Calculated properties

LDA predicts that AgHS in Aem2, orthorhombic (remark: doubtful: it relaxed to a cell whose proportions differ from the given one's by over 8%) has a volume of 16.7 Å³ per atom.
MS-B86bl gives AuBa2 in Amm2, orthorhombic a volume of 45.4 Å³ per atom.
HSE06 predicts that CdPt3 in P4/mmm, tetragonal has a volume of 16.0 Å³ per atom.
SevenNet-0 (machine-learned potential) predicts that In2O8SbW in Cmmm, orthorhombic has a volume of 12.7 Å³ per atom.
optB88-vdW gives rock-salt HfN in Fm-3m (+0.8% uniaxial strain along [111]) a volume of 11.6 Å³ per atom. Experiment gives unstrained HfN (Fm-3m) a volume of 11.53 Å³/atom (diffraction).
HISS predicts that HfTi3Ga4Sb4 in I4mm has a volume of 19.6 Å³ per atom.
MACE-MPA-0 (machine-learned potential) predicts that AgAlGeSSe3 in P1, triclinic has a volume of 25.4 Å³ per atom.
PET-OMAD-S (machine-learned potential) predicts that O3PdSr in C2/m, monoclinic has a volume of 13.4 Å³ per atom.
HSEsol predicts that CaPt2Ti2 in I4/mmm, tetragonal has a volume of 19.5 Å³ per atom.
PET-OMat-S (machine-learned potential) predicts that AuPt5 in P2/m, monoclinic has a volume of 15.9 Å³ per atom.
HSE06 gives HgLi2S2Se2Si in Fmm2, orthorhombic a volume of 22.3 Å³ per atom.
PET-OMAD-S (machine-learned potential) predicts that Li3S3Sc2Te3Y in P31m, trigonal has a volume of 24.1 Å³ per atom.